According to r²SCAN+rVV10, As2O3 (P21) has a B0 of 20 GPa. In experiments on As2O3 (P21/c), the bulk modulus is 21 GPa (synchrotron powder diffraction in helium to 30 GPa).
According to a test of r²SCAN+U's magnetic order (no splitting calculated), copper magnesium oxide (Cu5MgO8) (I-4m2) (remark: not an altermagnet) has a mean AM spin splitting at the HSE06 level of 0.000 eV.